BiSI (#12) was studied in rev-vdW-DF2, where its computed smallest valence-to-conduction band gap at the same k-point equals 1.404 eV. Experimentally, BiSI (Pnma) has a smallest direct gap of 1.63 eV (room-temperature photoluminescence peak).

KLi₂Sb (#225) was studied in HSE06, where its computed band gap equals 2.05 eV.

LiBaBi (#187) was studied in rev-vdW-DF2, where its me* equals 0.07 m0.

Within r2SCAN, BaMgBiH (#129) is found to have a lattice parameter a of 4.722 Å, a cell parameter along the c axis of 9.593 Å, a crystal density of 5.770 g/cc and a ⟨dNN⟩ of 2.829 Å.

Ta8Al (I4/mmm) (+1% biaxial strain in the (001) plane) was studied in r²SCAN+SOC, where its DOS within ~0.2 eV of EF equals 1.025 states/eV per atom, its E_strained − E_unstrained equals 2.355 meV per atom and its half-trace of the in-plane stress tensor (compression negative) equals 1.858 GPa.

Within HSE06, MgZr₂Sn (#123) is found to have a computed band gap of 0.00 eV.

Al4N3As (P3m1) (at 3 GPa) was studied in PET-OMAD-S (machine-learned potential) (remark: without LO-TO splitting), where its top zone-centre optical mode equals 789 cm⁻¹.

ZrTe₂S₆ (#12) (-3% biaxial strain in the (001) plane) was studied in rVV10, where its E_strained − E_unstrained equals 10.88 meV per atom and its half-trace of the in-plane stress tensor (compression negative) equals -2.479 GPa.

Within r2SCAN, Zn₂P (#225) is found to have a lowest Γ-point phonon frequency excluding acoustic modes (imaginary reported as negative) of 113.2 cm⁻¹.

SnSi₃ (#8) (+3% biaxial strain in the (001) plane, other dimensions held) was studied in r²SCANh, where its computed smallest valence-to-conduction band gap at the same k-point equals 1.264 eV.

Bi₂O₂Te (#139) (-0.8% biaxial strain in the (001) plane) was studied in HSE06, where its lowest Γ-point phonon frequency excluding acoustic modes (imaginary reported as negative) equals 39.61 cm⁻¹.

Within r2SCAN, Ti2In (P63/mmc) is found to have a phonon-limited in-plane resistivity ρab at room temperature of 133.6 μΩ-cm, a phonon-induced electrical resistivity in the c direction at room temperature of 43.01 μΩ-cm, an electron-phonon mass enhancement parameter λ of 0.751 and an electronic mean free path ℓ at room temperature of 1.713 nm.